Crystal; Space group; Functional; Remark; Highest optical phonon frequency at Γ [cm^-1]; measured
cuprite (Cu₂O); -; GGA-PBE; without LO-TO splitting; 609; highest zone-centre phonon 605 cm⁻¹ (cuprite, single crystal, infrared reflectance with Kramers-Kronig transformation)
Al2YSc3O9; P3m1; MACE-MPA-0 (machine-learned potential); without LO-TO splitting; 629; -